Calculations on CdZnSe2 (P-4m2) with GLLB-SC yield a theoretical Eg of 1.74 eV. As measured, CdZnSe2 (alloy, F-43m) has a band gap of 2.1 eV (experimental value quoted from Adachi's 2009 compilation).
Calculations on ScInSi2O7 (C2, #5) (+3% strain applied along the [010] axis) with revPBE yield a theoretical lowest direct bandgap of 3.469 eV.
Calculations on Co3NiSi8 (R-3m, #166) (-1% strain applied along the [11-20] axis) with DFT-PBE yield a cell volume per atom of 12.9 Å³ per atom.
With DFT-PBEsol, we obtain for FePt2Mn (Pmmm) (-1% uniaxial strain along [010]) a density of states within about 0.4 eV of the Fermi energy of 0.680 states/eV per atom, a maximum local spin moment of 3.396 Bohr magnetons, a strain energy of 0.872 meV atom⁻¹ and a uniaxial stress (+ tensile, − compressive) of -2.025 GPa.
With DFT (r2SCAN), we obtain for RuCoSi4 (R-3m, #166) (under 10 GPa pressure) an a-axis length of 3.656 Å, a c of 20.26 Å, a density of 5.785 g/cc and an average nearest-neighbour interatomic distance of 2.268 Å.
Calculations on Ga5P3As2 (R3m) with vdW-DF-C09 yield a hole effective mass (harmonic mean over directions) of 0.148 m0.
Calculations on InAl2As2Bi (P3m1, #156) (using the InAl2As2Sb cell parameters) with DFT (r2SCAN) yield a C33 of 122.5 GPa, a C44 of 22.07 GPa, a Poisson's ratio (Voigt–Reuss–Hill average) of 0.316, a longitudinal acoustic velocity (polycrystalline average) of 4.176 km s⁻¹, a S-wave velocity of the polycrystalline material of 2.166 km s⁻¹ and a Debye characteristic temperature from elastic data of 241.6 K.
With PET-OMAD-S (machine-learned potential), we obtain for Sr2CuWS6 (Fm-3m, #225) a bulk elastic modulus of 78 GPa.